First-principles data

ZrSiO4 (I41/amd) was studied in r2SCAN+D3, where its lattice parameter a equals 6.607 Å and its unit cell dimension c equals 5.980 Å. In the lab, ZrSiO4 (I41/amd) shows a = 6.604, c = 5.979 Å (zircon, powder, synthetic, undoped, X-ray diffraction). Within revTPSS, NaCaB5O6(OH)6·5H2O (P-1) is found to have a heat of formation of -1.54 eV/atom. Co3Sn2S2 (R-3m) was studied in r2SCANh, where its Co spin magnetic moment ms equals 1.21 μB. In the lab, Co3Sn2S2 (R-3m) shows an ordered moment of 0.3 μB (rhombohedral shandite, for Co, earlier transport measurements as cited). Within revPBE, β-Ga2O3 (C2/m) is found to have a static dielectric constant κ of 12.6. In experiments on it, the static permittivity is 10 (approximate). Within PBE0, TiOCl (Pmmn, orthorhombic) is found to have a calculated minimum direct band gap of 3.18 eV. When it is measured, the band gap is 1.8 eV (bulk). half-Heusler HoNiSb was studied in HSEsol (remark: 4f levels left out), where its calculated E_gap equals 0.44 eV. In the lab, HoNiSb (F-43m) shows a band gap of 0.15 eV (thermal activation gap). ZnO was studied in r2SCAN, where its maximum phonon frequency at Γ with the non-analytical term correction equals 569 cm-1. When it is measured, the zone-centre LO phonon is 575 cm⁻¹ (wurtzite, single crystal, 298 K, A1, Raman scattering). Within r2SCAN0, SrHfO3 (Pnma) (on the r2SCAN structure) is found to have a calculated minimum direct band gap of 7.01 eV. In experiments on SrHfO3 (Pnma), the band gap is 6.1 eV (film, spectroscopic ellipsometry). Within rev-vdW-DF2, Mn2Al3Si3O11(OH)3 (P21/m) is found to have a heat of formation of -2.44 eV/atom. Within PBE0, ε-FeSi is found to have an average volume per atom of 11.3 Å^3/atom. Ba₂ZnV₂O₈ (P2₁/c, monoclinic) (geometry optimized with r2SCAN) was studied in r2SCANh, where its calculated E_gap equals 4.81 eV. CsTi₃Bi₅ (P6/mmm, hexagonal) was studied in PBE0, where its lattice parameter a equals 5.745 Å and its unit cell dimension c equals 9.912 Å. cubic Y₂O₃ (Ia-3, cubic) was studied in vdW-DF2, where its lattice parameter a equals 10.815 Å. In experiments on it, a = 10.603 Å (cubic). Sr(NO3)2 (Pa-3) was studied in HSE06+D3, where its G_iso equals 13.1 GPa, its isotropic Young's modulus equals 35.2 GPa, its Poisson's ratio of a randomly oriented polycrystal equals 0.339, its elastic stiffness c11 equals 47.1 GPa, its elastic stiffness c12 equals 31.1 GPa and its elastic stiffness c13 equals 31.1 GPa. In experiments on Sr(NO3)2 (Pa-3), the shear modulus is 13.8 GPa (298 K, Hill average of single-crystal elastic constants), the Young's modulus is 36 GPa (298 K, Hill average of single-crystal elastic constants), the Poisson's ratio is 0.302 (298 K, Hill average of single-crystal elastic constants), the C11 is 42.55 GPa (293 K, ultrasonic) and the C12 is 29.21 GPa (cubic, single crystal, 293 K). Within RPBE, SrCu₂O₂ (I4₁/amd, tetragonal) is found to have a lattice parameter a of 5.669 Å and a unit cell dimension c of 9.866 Å. In the lab, it shows a = 5.48 Å (single crystal, X-ray diffraction). Within HSEsol, B1 GdAs is found to have a calculated E_gap of 0.00 eV.